Calculated properties

* K2WAgF6 [#225]: DFT-PBEsol volume 17.4 Å³/atom
* SrNbO3 [Pnma]: DFT-PBE volume 13.3 Å³/atom; vs experiment: volume = 13.07 Å³/atom (diffraction)
* CaF2-type CoSi2, -1% (001) biaxial strain: DFT-PBEsol volume 12.4 Å³/atom; vs experiment: unstrained CoSi2 (Fm-3m): volume = 12.87 Å³/atom (diffraction)
* SrCaTi2O6 [#99], +2.4% (001) biaxial strain: DFT-r2SCAN (remark: doubtful) theoretical smallest direct gap 2.421 eV
* ZrSnS3Se [P3m1], +0.75% biaxial strain in the (0001) plane: r2SCAN+D3(BJ) theoretical smallest direct gap 1.619 eV
* Ga8Te2Se3S3 [#8]: mBJ theoretical smallest direct gap 1.840 eV
* MoO3, sheet, in-plane εxx = εyy = +0.5%: DFT-PBEsol energy relative to the unstrained cell 0.272 meV/atom, mean in-plane stress, positive in tension 0.849 N/m
* Mg6PdSb [#38]: PET-OMat-S (machine-learned potential) energy of formation -0.21 eV/atom
* rhombohedral GeSe: DFT (LDA) volume 21.4 Å³/atom; vs experiment: GeSe (Pnma): volume = 22.91 Å³/atom (diffraction)
* AgScS2 [#160]: DFT-PBE energy of formation -1.22 eV/atom
* Cu3TeS3Cl [#160], +1% (11-20) biaxial strain: DFT (LDA) hole mass (harmonic mean over directions) 0.893 m_e
* Sr2OCl2 [#65]: DFT-PBEsol energy of formation -2.52 eV/atom
* C54 TiSi2, +1.2% (001) biaxial strain: DFT-PBE volume 14.5 Å³/atom; vs experiment: unstrained TiSi2 (Fddd): volume = 14.14 Å³/atom (diffraction)
* Ag2TaNbO6 [#146], +1.5% (0001) biaxial strain: optB86b-vdW hole mass (harmonic mean over directions) 2.182 m_e
* OsIrS4 [#10], at p = 0.5 GPa: DFT (LDA) density of states within about 0.2 eV of the Fermi level 0.896 states/eV per atom
* Mg3Cu3As4 [#215]: DFT-PBEsol lowest optical phonon at the zone centre (negative if imaginary) 37.24 cm⁻¹
* BaCdAsF [#129]: DFT-PBEsol energy of formation -2.00 eV/atom
* SnGe6SeTe6 [#8], uniaxial strain ∥ [100]: +4.5%: HSE06@PBE theoretical smallest direct gap 0.734 eV
* orthorhombic-II HfO2, +2% (010) biaxial strain: HSE06@PBE theoretical band gap 4.84 eV; vs experiment: unstrained HfO2 (phase not stated): band gap = 5.8 eV
* MnZn3 [#221]: DFT-PBEsol (remark: not the ground state) lattice constant a 3.729 Å, density 8.039 g/cm³, mean distance to the nearest neighbour 2.637 Å; vs experiment: a = 3.85 Å (L1_2, alpha, stable below 320 C)
* Al3B4N6P [#44], +3% (100) biaxial strain: RPBE theoretical band gap 0.00 eV
* ZrHfO4 [#119], -1.5% (001) biaxial strain: DFT-PBEsol lattice constant a 3.927 Å, lattice constant c 10.78 Å, density 6.669 g/cm³, mean distance to the nearest neighbour 2.038 Å, shortest distance from Hf to its first shell of neighbours 2.033 Å, longest distance from Hf to its first shell of neighbours 2.127 Å
* YGaAl2N4 [#8]: DFT-PBEsol energy of formation -1.14 eV/atom
* TiW [#65], +3% (010) biaxial strain: vdW-DF-cx density of states within about 0.2 eV of the Fermi level 1.544 states/eV per atom, mean Fermi velocity 3.714 10⁵ m/s